With r²SCAN+rVV10, we obtain for a nanosheet of As₄S₃Se₃ (Cm, monoclinic) (1 ML) (remark: doubtful) an electron affinity of 4.2 eV. With optB88-vdW, we obtain for a TlAlPAs(112̄0) slab (P3m1, trigonal) (film 6.2 angstroms in thickness) an electron affinity of 4.7 eV. Calculations on a neutral Se monovacancy (next to 4 Cd) in CdZnSe₂ (P3m1, trigonal) (32-atom host supercell) with HSE06@PBE yield a calculated widest gap near the Fermi level of 1.973 eV and a calculated gap between filled and empty levels of 1.973 eV. In the lab, undoped CdZnSe2 (alloy, F-43m) shows a band gap of 2.1 eV (experimental value quoted from Adachi's 2009 compilation). Calculations on As substituting for Se in WMoS3Se (R3m) (under -1.5% of biaxial strain in the (0001) plane (on the ordered crystal's own axes), 1 in 4) with rSCAN yield a calculated widest gap near the Fermi level of 0.945 eV and a calculated gap between filled and empty levels of 0.000 eV. With DFT (PBEsol), we obtain for Hf3Zr4ON6 (P1) (far pair) a density of states within about 0.4 eV of the Fermi level of 0.317 states/eV per atom. Calculations on Ta₄Nb₂C₃ (Cm, monoclinic) with MACE-MPA-0 (machine-learned potential) yield an energy of formation of -0.6 eV/atom. Calculations on the (101) surface of Na4SSe (P4/mmm) (15.3 Å film) with HSE06@PBE yield a calculated band gap of 3.1 eV. Calculations on Pb substituting for Al (site 1 of 2) in InGaAl2P4 (R3m) (1 in 8) with PET-OMat-S (machine-learned potential) yield a substitution energy of 2.2 eV. Calculations on a Mo atom occupying a Hf lattice site in HfAl₃ (C2/m, monoclinic) (1-in-8 replacement) with revPBE (remark: doubtful: it includes the strain energy of another functional's geometry) yield a substitution energy of 1.1 eV. Calculations on a KO₃Br(112̄0) slab (R3m, rhombohedral) (film 11.8 angstroms in thickness) with DFT (PBEsol) yield a mean distance to the nearest neighbour of 1.886 Å, a distance between the film's outermost nuclei of 10.77 Å and a shortest distance between two atoms of 1.665 Å. Calculations on an InGaPAs(112̄0) slab (R3m, rhombohedral) (film 10.4 angstroms in thickness) with r²SCAN+D3(BJ) yield an ionization energy of 5.3 eV. Calculations on Mg₅ZnGaAl₃O₁₂ (Cm, monoclinic) with DFT (PBE) yield a density of 3.643 g/cm³, a mean distance to the nearest neighbour of 1.942 Å, a lattice constant a of 27.51 Å, a lattice constant b of 3.190 Å, a lattice constant c of 5.513 Å and a β of the conventional cell of 93.91 °. Calculations on the (101) surface of Fe2B (I4/mcm) (6.3 Å film) with DFT-LDA yield a density of states within about 0.2 eV of the Fermi level of 1.036 states/eV per atom, a spin polarisation near the Fermi level of -12.52 % and a largest spin moment on one atom of 2.229 μB. Calculations on W₂Se₃Te (P3m1, trigonal) with DFT-LDA yield a calculated widest gap near the Fermi level of 0.698 eV and a calculated gap between filled and empty levels of 0.698 eV. Calculations on rock salt WC with DFT (r2SCAN) yield a volume of 10 Å³/atom. As measured, WC (P-6m2) has a volume of 10.32 Å³/atom (diffraction). With revPBE+D3(BJ), we obtain for the (11-20) surface of In3Ga2AsSb4 (R3m) (6.8 Å film) an electron affinity of 4.1 eV.